[MACE-MPA-0 (machine-learned potential)] CSi5N8 [R-3m] (remark: without LO-TO splitting): highest zone-center phonon = 934 cm⁻¹
[GFN1-xTB (tight binding)] rutile TiO2 [P42/mnm], +3% biaxial strain in the (100) plane (remark: without LO-TO splitting): highest zone-center phonon = 642 cm⁻¹; vs experiment: unstrained TiO2 (P42/mnm): highest zone-centre phonon 828 cm⁻¹ (300 K, polarised Raman)
[non-SCC DFTB (tight binding)] w-BN, biaxially strained by +2.4% in the (0001) plane, cell otherwise fixed (remark: without LO-TO splitting): highest zone-center phonon = 926 cm⁻¹; vs experiment: unstrained BN (hexagonal layered (h-BN), P63/mmc): highest zone-centre phonon 1365 cm⁻¹ (powder, Raman spectroscopy)
[optB88-vdW] HfGeSi [Fdd2] (remark: without LO-TO splitting): highest zone-center phonon = 317 cm⁻¹
[r2SCAN meta-GGA] rock-salt HfN [Fm-3m] (remark: without LO-TO splitting): highest zone-center phonon = 500 cm⁻¹
[MACE-MPA-0 (machine-learned potential)] Ni7PtSi8 [Cm] (remark: without LO-TO splitting): highest zone-center phonon = 383 cm⁻¹
[SevenNet-l3i5 (machine-learned potential)] Al2LuScO6 [I-42m] (remark: without LO-TO splitting): highest zone-center phonon = 810 cm⁻¹
[PET-MAD-S 1.6+D3(BJ) (machine-learned potential)] ZnSiO3 [C2/m], uniaxially strained by +3% along [010] (remark: without LO-TO splitting): highest zone-center phonon = 935 cm⁻¹
[DFT (PBE)] ordered Sc0.5Ga0.5N [P3m1], with the lattice vectors of ScInN2 (remark: without LO-TO splitting): highest zone-center phonon = 514 cm⁻¹
[PET-MAD-S 1.6 (machine-learned potential)] Sn2HfPb3S9 [Cmmm] (remark: without LO-TO splitting): highest zone-center phonon = 433 cm⁻¹
[SevenNet-l3i5 (machine-learned potential)] Mg3Cd2Se2Te3 [Cm] (remark: without LO-TO splitting): highest zone-center phonon = 261 cm⁻¹
[MACE-MPA-0 (machine-learned potential)] TiSiO4 [I41md] (remark: without LO-TO splitting): highest zone-center phonon = 859 cm⁻¹
[PET-OMat-S (machine-learned potential)] SnPbSTe [Pmmn], uniaxially strained by +2.4% along [001] (remark: without LO-TO splitting): highest zone-center phonon = 157 cm⁻¹
[SevenNet-l3i5 (machine-learned potential)] BiAlPb2O6 [Fm-3m] (remark: without LO-TO splitting): highest zone-center phonon = 685 cm⁻¹
[MACE-MPA-0 (machine-learned potential)] PtCo2RuSi8 [P2/m] (remark: without LO-TO splitting): highest zone-center phonon = 356 cm⁻¹
[PW91] Ti2N2O [Cmc21] (remark: without LO-TO splitting): highest zone-center phonon = 854 cm⁻¹
[DFT (PBEsol)] Ni2Si [I4/mmm], with the lattice vectors of Pt2Si (remark: without LO-TO splitting): highest zone-center phonon = 253 cm⁻¹
[DFT (PBE)] CuPt-ordered InP0.5As0.5 [R3m] (remark: without LO-TO splitting): highest zone-center phonon = 289 cm⁻¹
[PET-MAD-S 1.6 (machine-learned potential)] TiSiN [I-4m2] (remark: without LO-TO splitting): highest zone-center phonon = 658 cm⁻¹
[DFT-LDA] GePbC2 [P-6m2] (remark: without LO-TO splitting): highest zone-center phonon = 792 cm⁻¹
[DFT-LDA] Ga4PAsSb2 [I-4], with the lattice vectors of In4PAsSb2 (remark: without LO-TO splitting): highest zone-center phonon = 247 cm⁻¹
[PBE+D3(BJ)] ordered GaAs0.75P0.25 [P-43m] (remark: without LO-TO splitting): highest zone-center phonon = 349 cm⁻¹
[DFT-LDA] ordered InP0.5Sb0.5 [R3m] (remark: without LO-TO splitting): highest zone-center phonon = 303 cm⁻¹
[DFT (PBE)] LiInS2 [P3m1] (remark: without LO-TO splitting): highest zone-center phonon = 392 cm⁻¹; vs experiment: LiInS2 (Pna21): highest zone-centre phonon 400 cm⁻¹ (at room temperature, by infrared reflectivity, on a single crystal)